| compound | symmetry | system | functional | remark | result | experiment |
|---|---|---|---|---|---|---|
| NiAgF4 | Cmmm | - | GGA-PBEsol | - | volume 13 Å³/atom | - |
| Kr | P63/mmc | at 8 GPa | rVV10 | - | volume 28 Å³/atom | - |
| YLuSc2O6 | P-3m1 | - | MACE-MPA-0 (machine-learned potential) | - | volume 14 Å³/atom | - |
| cubic CoPtMnGe | F-43m, No. 216 | - | GGA-PBEsol | - | density of states within about 0.2 eV of the Fermi level 0.956 states/eV per atom; mean Fermi velocity 2.608 10⁵ m/s; spin polarisation near the Fermi level -54.10 %; largest spin moment on one atom 3.559 μB | - |
| HfTiZr2Te8 | C2 | - | r2SCAN+D3(BJ) | - | density of states within about 0.4 eV of the Fermi level 0.329 states/eV per atom | - |
| Hf2Ti2Cr3N7 | R3m | at 6 GPa | GGA-PBEsol | - | density of states within about 0.4 eV of the Fermi level 0.330 states/eV per atom; spin polarisation near the Fermi level -19.14 %; largest spin moment on one atom 2.127 μB | - |
| hydrogen bromide phase III | - | - | PET-OMAD-S+D3(BJ) (machine-learned potential) | - | volume 20 Å³/atom | volume = 23.36 Å³/atom (diffraction) |
| cubic InCuRhZr | F-43m, No. 216 | - | RPA@r2SCAN | - | formation energy -0.5 eV/atom | - |
| rhombohedral TaGd6O12 | R-3, No. 148 | - | GGA-PBEsol | - | density 8.349 g/cm³; mean distance to the nearest neighbour 2.140 Å; lattice constant a 9.833 Å; lattice constant c 9.380 Å; mean distance from the Gd site to its 7 nearest neighbours 2.347 Å | - |
| triclinic ordered ZnSi0.75Ge0.25O3 | P-1, No. 2 | at 5 GPa | HSE | - | computed band gap 5.5 eV | - |
| monoclinic BiYSr2O2Te3 | Cm, No. 8 | - | SevenNet-l3i5 (machine-learned potential) | - | volume 29 Å³/atom | - |
| monoclinic GdI3O9 | P21/c, No. 14 | - | LDA+U | - | magnetic moment 0.5 μB/atom | - |
| cubic PdPtCo6 | Fm-3m, No. 225 | - | GGA-PBEsol | - | density of states within about 0.2 eV of the Fermi level 1.125 states/eV per atom; spin polarisation near the Fermi level -74.69 %; largest spin moment on one atom 1.803 μB | - |
| trigonal In2CrZr3C2 | P3m1, No. 156 | - | r²SCAN | - | transverse speed of sound in a polycrystal 3.519 km/s; elastic Debye temperature 448.8 K | - |
| trigonal Al2TaTi3N2 | P3m1, No. 156 | - | r²SCAN | - | lattice constant a 2.984 Å; lattice constant c 13.78 Å; density 6.355 g/cm³; mean distance to the nearest neighbour 2.275 Å | - |
| orthorhombic Sn2Ta | Fddd, No. 70 | - | r²SCAN | - | lattice constant a 5.683 Å; lattice constant b 9.812 Å; lattice constant c 19.27 Å; density 10.34 g/cm³; mean distance to the nearest neighbour 2.884 Å | a = 5.628, b = 9.801, c = 19.177 Å (diffraction, on the paper's own axes) |
| monoclinic SrClI | C2/m, No. 12 | - | r2SCAN+rVV10 | doubtful | electron effective mass 0.84 m_e | - |
| monoclinic Co4Ir | C2/m, No. 12 | -0.8% uniaxial strain along [100] | GGA-PBEsol | - | magnetic moment 1.2 μB/atom | - |
| monoclinic In3CuAg4 | P2/m, No. 10 | - | GGA-PBEsol | - | density of states within about 0.2 eV of the Fermi level 0.264 states/eV per atom | - |
| orthorhombic Sn2MgCaO6 | Pmn21, No. 31 | - | B1WC | - | computed smallest direct gap 3.819 eV | - |
| monoclinic PtPd2C2 | C2, No. 5 | -4.5% biaxial strain in the (010) plane | r²SCAN | - | longest distance from Pd to its first shell of neighbours 2.306 Å; strain normal to the (010) plane 6.866 % | - |
| tetragonal Mn6C2O | P-421m, No. 113 | - | GGA-PBEsol | - | magnetic moment 1.3 μB/atom | - |
| monoclinic WTaS5 | C2/c, No. 15 | - | r²SCAN | - | formation energy -0.5 eV/atom | - |
| Ta8Ge | I4/mmm | - | GGA-PBEsol | doubtful: the cell is unstable against strain in DFT | elastic constant C11 193.1 GPa; elastic constant C12 260.9 GPa; elastic constant C13 162.4 GPa; elastic constant C33 277.7 GPa; elastic constant C44 85.89 GPa | - |